First-principles data

1. chromium sulfide chloride (CrSCl) (space group #59): Boltzmann equation in r2SCAN+rVV10 relative coherence contribution to the lattice thermal conductivity at room temperature (BTE, r2SCAN) 0.51 %, r2SCAN+vdW average phonon linewidth-to-frequency ratio at room temperature 0.6 %
2. HoNiC₂ (space group #38): r2SCAN meta-GGA width of the spectral range with hyperbolic behavior 0.70 eV, CIE 1976 a,b chroma 10, lightness L* 69.5, a* 3, CIELAB b* 9, minimum plasma frequency over polarization directions 1.93 eV
3. Os₂NbGa (space group #225): r2SCAN meta-GGA mean atomic volume 14.9 Å³/atom
4. double perovskite Ca₂NiWO₆: r2SCAN+U, Reuss's bound at 300 K r2SCAN+U Reuss bulk modulus B_R at room temperature 152.9 GPa
5. RbAuTe(112̄2) slab (space group #194): r2SCAN+rVV10 surface energy per unit area 0.37 J m⁻²
6. BiGaTe (space group #62): HSE06 hybrid DFT calculated band gap E_g 1.03 eV
7. columbite-type zinc metavanadate: HSE06 hybrid DFT calculated E_g (direct) 3.55 eV; vs expt.: ZnV2O6 (C2/m): smallest direct gap = 2.6 eV (powder, diffuse reflectance)
8. La₂PtGe (space group #11): Eliashberg theory (on r2SCAN's linear response, with PBEsol's spin-orbit correction) γ (r2SCAN, with SOC correction if any) 3.73 mJ/(mol K²), anisotropic Eliashberg T_c (r2SCAN, with any spin-orbit correction) 0.0 K, electron-phonon mass enhancement parameter λ at the r2SCAN level, after any spin-orbit coupling correction 0.28, r2SCAN-based isotropic Migdal–Eliashberg critical temperature corrected for spin-orbit interaction where applicable 0.0 K, twice the first moment of the Eliashberg function α²F(ω) 40.7 meV², r2SCAN logarithmically averaged phonon energy ħω_log, with the spin-orbit coupling correction if any 10.2 meV
9. Ge₂S₃ (space group #12): r2SCAN+rVV10 bulk modulus K 12 GPa
10. half-Heusler MgPtSb(110) slab: r2SCAN meta-GGA surface energy per unit area 0.99 J m⁻²
11. Rb4Hf5O12 (space group P-3m1): HSE06 hybrid DFT aa component of the lattice thermal conductivity tensor at room temperature (phonon Boltzmann equation, DFT-HSE06) 7.16 W m-1 K-1, κ_L along b at room temperature (BTE, HSE06) 7.16 W m-1 K-1, lattice part of the thermal conductivity parallel to c at room temperature (Boltzmann transport theory, HSE06 hybrid DFT) 5.60 W m-1 K-1, Λ at κ_cum/κ_L = 0.5 (HSE06 phonon BTE, 300 K) 44.1 nm, mean lattice contribution to the thermal conductivity at room temperature with all elements monoisotopic (Boltzmann equation, HSE06) 6.68 W m-1 K-1, fractional four-phonon scattering rate Γ_4/Γ_tot of heat-carrying phonons at room temperature from the HSE06 Boltzmann transport equation (BTE) 4.5 %
12. CaBe2Ge2-type NdIr₂Si₂: r2SCAN meta-GGA bulk modulus K 186 GPa
13. Ba₃Al₂P₄ (space group #62): HSE06, with r2SCAN's spin-orbit correction calculated photodiode band gap 2.02 eV
14. Zr₃GeO (space group #63): r2SCAN meta-GGA mean atomic volume 16.8 Å³/atom
15. CoZn₃ (space group #139): r2SCAN meta-GGA mean atomic volume 12.7 Å³/atom
16. Cr₅B₃ (space group #140): r2SCAN, with independent particles optical constant k of the film at 193 nm 2.17, refractive index n of the film at 193 nm 1.54